First-principles data

With DD-r²SCANH, we obtain for a Cd_Ca center in titanite-type CaGe2O5 (C2/c) (x_Cd = 25%) a calculated largest energy gap near the Fermi level of 5.828 eV and a calculated HOMO-LUMO gap of 5.828 eV.
Calculations on a Sn_S center (site 1 of 3) in wurtz-stannite Cu2HgSiS4 (1 in every 16 substituted) with MS-PBEl yield a calculated largest energy gap near the Fermi level of 0.457 eV and a calculated HOMO-LUMO gap of 0.457 eV.
With HSE06 hybrid DFT, we obtain for a Ca_Ru center in FeSi-type RuSi (1 in every 16 substituted) a calculated largest energy gap near the Fermi level of 0.514 eV and a calculated HOMO-LUMO gap of 0.514 eV. Measurements on undoped RuSi (P213) find a band gap of 0.31 eV (activated resistivity).
With PBE0, we obtain for AgAlS2 (P3m1) a calculated largest energy gap near the Fermi level of 3.576 eV and a calculated HOMO-LUMO gap of 3.576 eV. In the lab, AgAlS2 (I-42d) shows a band gap of 3.13 eV (single crystal, room-temperature gap).
Calculations on substitutional vanadium on the lanthanum site in hexagonal La2O3 (1 in every 18 substituted) with WC yield a calculated largest energy gap near the Fermi level of 2.692 eV and a calculated HOMO-LUMO gap of 0.687 eV. Measurements on undoped La2O3 (P-3m1) find a band gap of 6.0 eV.
Calculations on YBiV2O8 (I-4m2) with M06-2X yield a calculated largest energy gap near the Fermi level of 7.328 eV and a calculated HOMO-LUMO gap of 7.328 eV. Experiment gives Bi0.5Y0.5VO4 (alloy, I41/amd) a band gap of 2.7 eV (diffuse reflectance onset).
With DFT (PBEsol), we obtain for Cs6Na3Ir3O2Cl16 (P1) (intermediate pair configuration) (remark: doubtful) a calculated largest energy gap near the Fermi level of 0.959 eV.
Calculations on Mo substituting for Mg in chalcopyrite MgSiP2 (I-42d) (25% Mo) with WC yield a calculated largest energy gap near the Fermi level of 0.419 eV and a calculated HOMO-LUMO gap of 0.000 eV. Experiment gives undoped MgSiP2 (I-42d) a band gap of 2.2 eV.
Calculations on a neutral Al vacancy in Al2SnO5 (Cmcm) (48-atom cell) with DD-PBE0 yield a calculated largest energy gap near the Fermi level of 3.604 eV, a calculated HOMO-LUMO gap of 3.604 eV, a net spin magnetization integrated over the cell of 3 Bohr magnetons and a largest on-site spin moment of 0.785 Bohr magnetons.
Calculations on a Sb_S center (site 1 of 8) in HfZr2SnS8 (P3m1) (1 in every 24 substituted) with PBE0 (remark: doubtful) yield a calculated largest energy gap near the Fermi level of 0.308 eV, a net spin magnetization integrated over the cell of 0.000 Bohr magnetons and a largest on-site spin moment of 0.000 Bohr magnetons.
With DD-r²SCANH, we obtain for a Ca_i^0 center in CaThI6 (R-3) (32 atoms/cell) a calculated largest energy gap near the Fermi level of 3.158 eV, a net spin magnetization integrated over the cell of 2 Bohr magnetons and a largest on-site spin moment of 0.291 Bohr magnetons.
Calculations on Sb substituting for S (site 1 of 2) in GaAlS3 (R32) (1 in 24) with DFT-LDA (remark: doubtful) yield a calculated largest energy gap near the Fermi level of 0.229 eV.